With DFT-PBEsol, we obtain for a (11-20)-oriented surface of SrHfSb2 [No. 166] (8.4 Å slab) an ionization potential (IP) of 3.80 eV.

Calculations on CrPS3Te [No. 12] with DFT (LDA) yield a maximum atom-resolved spin moment of 2.611 μ_B.

Calculations on the (010) surface of KNO2 [P21/c] (4.8 Å film) with DFT (LDA) (remark: doubtful: it includes the strain energy of another functional's geometry) yield a surface energy σ of 0.26 J/m².

With DFT (r2SCAN), we obtain for a (110)-oriented surface of Hf3Mn2Fe [No. 123] (8.8 Å slab) a net magnetization of 0.69 μB per atom.

With MACE-MPA-0 (machine-learned potential), we obtain for Sr2Ni3RuGe4 [No. 21] a ΔEf of -0.51 eV atom⁻¹.

With DFT (LDA), we obtain for Pt2Ga2Al [No. 164] an electronic DOS in a window of about ±0.4 eV centered on the Fermi energy of 0.207 states/eV per atom.

With rVV10, we obtain for germanium replacing bismuth (Ge_{Bi}) (site 1 of 2) in Bi2InSb3Te9 [No. 156] (on 1 of 6 sublattice sites) a substitution energy E_sub of 0.60 eV.

With vdW-DF-C09, we obtain for a neutral selenium-on-chromium antisite (Se_{Cr}) (next to 3 S and 3 Se) in ordered CrS1.5Se0.5 [No. 156] (calculated in a cell of 24 atoms) (remark: doubtful: the moment doesn't fit the electron count, so bands are partly filled on this k-mesh) a total magnetization of the cell of 0.897 μ_B and a maximum atom-resolved spin moment of 1.530 μ_B.

Calculations on Ca3Ga2Ge2 [Immm] with MACE-MPA-0 (machine-learned potential) (remark: without LO-TO splitting) yield an ω_max(Γ) of 236 cm-1.

Calculations on Ta3NbAs2P2 [No. 8] with DFT-PBEsol yield an electronic DOS in a window of about ±0.4 eV centered on the Fermi energy of 0.202 states/eV per atom and a mixing enthalpy with respect to Cm Nb2AsP and Cm Ta2AsP of 0.332 meV atom⁻¹.

With rVV10, we obtain for a neutral iodine-on-tellurium antisite (I_{Te}) in HfTeHI [No. 160] (28-site supercell, all Δμ = 0 relative to the elemental phases) an energy of formation of 0.36 eV.

With r²SCAN+rVV10, we obtain for a sheet of PtPd2Te3Se3 [No. 146] (4 layers thick) (remark: doubtful) a work function of 4.62 eV.

Calculations on Hf5C4N [No. 87] with hybrid DFT (HSE06) yield a computed Eg of 0.00 eV.

Calculations on CoRhZnB [No. 4] with DFT (r2SCAN) yield a volume per atom of 10.9 Å3/atom.

Calculations on a (11-20)-oriented surface of ZnReF6 [No. 148] (12.9 Å slab) with GAM yield an electron affinity of 5.03 eV.

With HISS, we obtain for the (100) surface of InAl4N5 [I-4] (7.1 Å film) a computed Eg of 2.28 eV. In the lab, Al0.8In0.2N (alloy, P63mc) shows a band gap of 4.24 eV (film, along c, 300 K, spectroscopic ellipsometry).

With hybrid DFT (HSE06), we obtain for titanium replacing tin (Ti_{Sn}) in SnSb2Te4 [No. 166] (on 1 of 4 sublattice sites) a computed E_gap (HOMO-LUMO) of 0.110 eV, a total magnetization of the cell of 2 μ_B and a maximum atom-resolved spin moment of 1.498 μ_B.

With hybrid DFT (HSE06), we obtain for Ca2Ti2SO5 [No. 42] a S–neighbour distance averaged over the 2 closest atoms of 2.512 angstrom.

With DFT (r2SCAN), we obtain for the (001) surface of MgV5Ru6 [Immm] (6.3 Å film) a surface energy σ of 2.93 J/m².

With AM05, we obtain for the (101) surface of MoNi4 [I4/m] (6.0 Å film) a computed Eg of 0.00 eV. When bulk MoNi4 (I4/m) is measured, the band gap is 0 eV (metallic, no gap).

Calculations on bromine replacing carbon (Br_{C}) (site 1 of 7) in 21R-carborundum [No. 160] (doped with 3.57% bromine) with DFT (r2SCAN) yield an a-axis length of 3.106 angstrom, a c lattice constant of 53.47 angstrom, an average bond length at the dopant site (4 nearest neighbors) of 2.418 angstrom and a relative change in volume per atom of 2.908 %.

Calculations on a neutral titanium-site vacancy (V_{Ti}) in Na2TiTeO6 [No. 146] (calculated in a cell of 40 atoms) with DFT-PBEsol yield a total magnetization of the cell of 4 μ_B and a maximum atom-resolved spin moment of 0.545 μ_B.

With PET-OMat-S (machine-learned potential), we obtain for a (100)-oriented surface of Pb4SnTe5 [No. 139] (6.8 Å slab) a surface energy σ of 0.40 J/m².

Calculations on a (010)-oriented surface of Sc3Ir2Co [No. 65] (13.4 Å slab) with hybrid DFT (HSE06) yield a computed Eg of 0.00 eV.